Computed values

[DFT-PBEsol] molybdenum borocarbide [No. 63]: V/N = 10 Å³ per atom
[r2SCAN0] tetragonal europium orthovanadate [No. 141]: formation enthalpy = -3.0 eV atom⁻¹
[DFT-PBEsol] marcasite ruthenium diphosphide: V/N = 14 Å³ per atom [lab value: volume = 14.42 Å³/atom (diffraction)]
[DFT (r2SCAN)] hexagonal copper(II) sulfide: crystal cohesive energy = 3.70 eV atom⁻¹ [lab value: cohesive energy = 670.2 kJ/mol (298 K)]
[r2SCANh] zinc-blende mercury selenide [No. 216]: lattice constant a = 6.164 Å [lab value: a = 6.084 Å (cubic)]
[r2SCAN+D4] α-copper gallium oxide: V/N = 11 Å³ per atom [lab value: volume = 11.32 Å³/atom (diffraction)]
[r2SCANh] rock-salt SnTe [Fm-3m]: effective isotropic shear modulus μ = 30.6 GPa, Young's modulus of a randomly oriented polycrystal = 74.5 GPa, ν (polycrystalline) = 0.218, C11 = 128 GPa, C12 = 2.3 GPa, C13 = 2.3 GPa [lab value: shear modulus = 20.8 GPa (isotropic average of measured elastic constants), Young's modulus = 51.2 GPa (ultrasonic pulse echo), Poisson's ratio = 0.267 (isotropic average of measured elastic constants), C11 = 109.3 GPa (cubic, 293 K), C12 = 2.1 GPa (cubic, 293 K)]
[DFT (LDA)] Ba5(BO3)3F [Pnma]: lattice constant a = 7.477 Å, b-axis length = 14.458 Å, lattice parameter c = 10.126 Å [lab value: a = 7.608, b = 14.83, c = 10.287 Å (293 K, diffraction, on the paper's own axes)]
[revPBE+D3] NbI5 [P-1]: formation enthalpy = -0.4 eV atom⁻¹ [lab value: NbI5 (phase not stated): formation enthalpy = -268.6 kJ/mol (298 K)]
[DFT (r2SCAN)] zinc-blende AlP [F-43m]: clamped-ion dielectric permittivity ε(∞) = 7.26 [lab value: electronic permittivity = 7.54]
[HSE06+D3] spinel-type potassium tetracyanomercurate: formation enthalpy = 0.0 eV atom⁻¹ [lab value: formation enthalpy = -32.2 kJ/mol]
[r2SCAN+D4] beta-manganese monoboride: magnetic moment per atom = 1.0 μB per atom [lab value: saturation moment per atom = 0.9153 μB (polycrystal, 96.2% dense, 5 K, SQUID magnetometry)]
[r2SCAN+D3] lead hafnate [No. 55]: formation enthalpy = -2.8 eV atom⁻¹
[DFT (r2SCAN)] alpha-titanium [No. 194]: V/N = 17 Å³ per atom [lab value: volume = 17.64 Å³/atom (diffraction)]
[r2SCAN+D3] titanium dibromide [No. 164]: calculated smallest direct gap = 0.97 eV
[r2SCAN0] delafossite LaCuO2 [R-3m]: formation enthalpy = -2.6 eV atom⁻¹
[OFR2] Cd4As2Br3 [No. 205]: lattice constant a = 12.598 Å [lab value: a = 12.625 Å (150 K, diffraction)]
[BLYP] hexagonal MnPtGa (remark: in its own antiferromagnetic order): magnetic moment per atom = 0.0 μB per atom [lab value: saturation moment per atom = 0.8767 μB (Ni2In type, powder, 4 K, VSM magnetometry)]
[vdW-DF2] β-FeB [Pnma]: magnetic moment per atom = 0.6 μB per atom [lab value: saturation moment per atom = 0.56 μB (extrapolated to 0 K)]
[r2SCAN with independent particles and G0W0's gap] X2-yttrium orthosilicate, at the r²SCAN equilibrium geometry: clamped-ion dielectric permittivity ε(∞) = 3.02 [lab value: electronic permittivity = 3.16 (greatest principal value, infrared generalized ellipsometry)]
[BLYP] MoI2 [Cmce] (remark: it relaxed far from the starting structure): μ_spin(Mo) = 0.00 μ_B
[HSE06+D3] Th3P4-type Nd3Te4: formation enthalpy = -1.8 eV atom⁻¹
[DFT (LDA)] zinc-blende boron phosphide: lattice constant a = 4.491 Å [lab value: a = 4.538 Å (zinc blende, single crystal, 100 K, single-crystal XRD)]
[BLYP] SnGeS3 [No. 14] (remark: it relaxed far from the starting structure): V/N = 52 Å³ per atom [lab value: volume = 24.47 Å³/atom (diffraction)]
[evGW0] Cs2Hg3I8 [Cm], on the r2SCAN+rVV10 structure: calculated energy gap = 3.5 eV
[an optimally tuned hybrid with spin-orbit coupling] silver chromate [No. 62], at the r²SCAN equilibrium geometry: calculated energy gap = 3.3 eV [lab value: band gap = 1.8 eV]
[PBE+D3] cubic Laves phase CePt2: V/N = 19 Å³ per atom
[hybrid DFT (HSE06)] Heusler Ni2MnIn: formation enthalpy = -0.3 eV atom⁻¹ [lab value: formation enthalpy = -97.99 kJ/mol, or -0.2539 eV/atom (298 K, direct reaction calorimetry)]
[HSEsol] B3 beryllium selenide: formation enthalpy = -1.0 eV atom⁻¹
[DFT (LDA)] In2BP3O12 [No. 176]: formation enthalpy = -2.4 eV atom⁻¹
[AM05] rock-salt EuTe [Fm-3m]: μ_spin(Eu) = 6.80 μ_B [lab value: ordered moment = 6.94 μB (NaCl type, for Eu, extrapolated to 0 K)]
[OFR2] Fe2P-type Pd2Ge: lattice constant a = 6.650 Å, lattice parameter c = 3.480 Å [lab value: a = 6.712, c = 3.408 Å (Fe2P type)]